- dolomite CaMgC₂O₆ [R3̄, rhombohedral], under biaxial strain of -3% in the (0001) plane: PET-OMat-S (machine-learned potential) mean atomic volume 11 Å³/atom [observed: unstrained CaMgC2O6 (R-3): volume = 10.67 Å³/atom (diffraction)]
- Al₂AsSb [P4̄m2, tetragonal], under biaxial strain of -2% in the (001) plane: DFT-PBEsol single-crystal elastic constant C33 105.8 GPa, single-crystal elastic constant C44 42.08 GPa, energy difference ΔE with respect to the unstrained lattice 6.293 meV atom⁻¹, mean in-plane stress σ_∥ (positive = tensile) -1.982 GPa, Poisson's ratio (Voigt–Reuss–Hill average) 0.287, polycrystalline P-wave velocity 5.224 km/s
- MgZn2-type ZrOs₂: PET-OMAD-S (machine-learned potential) (remark: without LO-TO splitting) highest phonon wavenumber at q = 0 (without LO–TO splitting) 241 cm-1
- full-Heusler TiNi₂Sn: WC calculated band gap 0.0 eV [observed: band gap = 0 eV (Heusler, a metal, no gap)]
- Ta2RuAg [I4/mmm]: PET-OMAD-S (machine-learned potential) (remark: without LO-TO splitting) highest phonon wavenumber at q = 0 (without LO–TO splitting) 207 cm-1
- Nb₄Si₂CN [P3̄m1, trigonal]: DFT-PBEsol electron-phonon resistivity at 300 K 26 uOhm cm
- alpha-Mg₃Sb₂: DFT-PBEsol mean atomic volume 26 Å³/atom [observed: volume = 26.18 Å³/atom (diffraction)]
- tetragonal PtS, (001) in-plane biaxial strain of -4.5%, no out-of-plane cell relaxation: GFN1-xTB (tight binding) (remark: doubtful: it relaxed to a cell whose proportions differ from the given one's by over 8%) calculated band gap 0.0 eV [observed: unstrained PtS (P42/mmc): optical gap = 0.8 eV (298 K)]
- LaIn₃ [Pm3̄m, cubic]: DFT-PBEsol bulk modulus K 59 GPa
- NiRu [P4/mmm, tetragonal]: AM05 mean atomic volume 12 Å³/atom
- hcp Cd, under 3 GPa pressure: DFT-r2SCAN lowest optical-branch frequency at the BZ center (negative for an imaginary mode) 47.33 cm-1
- Al₄Sb₃As [P4̄3m, cubic]: DFT-PBEsol Vickers hardness (empirical model) 4.667 GPa, polycrystalline P-wave velocity 4.900 km/s, transverse wave speed c_T in a polycrystalline solid 2.740 km/s, elastic Debye temperature θ_D 300.4 K
- ScAlN2 [P4/mmm], +2.4% uniaxial strain along [110]: DFT-PBEsol Poisson's ratio (Voigt–Reuss–Hill average) 0.184, polycrystalline P-wave velocity 10.35 km/s, transverse wave speed c_T in a polycrystalline solid 6.435 km/s, elastic Debye temperature θ_D 978.5 K
- ZB InP, under 3 GPa pressure: DFT-PBEsol (remark: without LO-TO splitting) highest phonon wavenumber at q = 0 (without LO–TO splitting) 311 cm-1 [observed: InP (zinc blende, F-43m) at ambient pressure: highest zone-centre phonon = 302 cm⁻¹ (confocal micro-Raman)]
- B₄P₃N [Cm, monoclinic]: DFT-PBE (remark: doubtful: it includes the strain energy of another functional's geometry) BN–BP mixing energy (P63mc endmembers as reference) 353.3 meV atom⁻¹
- wolframite-type ScTaO₄ [P2/c, monoclinic]: DFT (LDA) mean atomic volume 11 Å³/atom
- B2 MgPd, under biaxial strain of +1% in the (001) plane: DFT-PBEsol bulk resistivity × MFP, c direction 14.37 10⁻¹⁶ Ω m², mean in-plane stress σ_∥ (positive = tensile) -1.675 GPa
- bcc Na: DFT-r2SCAN mean atomic volume 38 Å³/atom [observed: volume = 37.98 Å³/atom (78 K, diffraction)]
- B1 BaTe, under biaxial strain of -1% in the (110) plane: PBE+D3(BJ) harmonic average of the effective mass of holes over crystal directions 0.277 m_e, energy difference ΔE with respect to the unstrained lattice 1.731 meV atom⁻¹, mean in-plane stress σ_∥ (positive = tensile) -0.665 GPa
- TaAgCuAl [P4mm, tetragonal]: DFT-r2SCAN ρ_ph(300 K) in the ab plane 9.437 uOhm cm, phonon-limited resistivity along the c axis at 300 K 15.37 uOhm cm, electronic mean free path at T = 300 K 14.46 nm
- In2Ni [I4/mcm]: DFT (LDA) (remark: doubtful) electronic DOS in a window of about ±0.2 eV centered on the Fermi energy 0.435 states/eV per atom
- delafossite AgInO₂ [R3̄m, rhombohedral]: DFT-PBE (remark: doubtful: the gap is so narrow that the bands may be inverted) harmonic average of the effective mass of holes over crystal directions 1.494 m_e
- InAlN2 [P3m1], -1.2% biaxial strain in the (10-10) plane: CHGNet 0.3.0 (machine-learned potential) mean atomic volume 13 Å³/atom
- BaO [P6₃/mmc, hexagonal]: DFT-PBEsol mean atomic volume 24 Å³/atom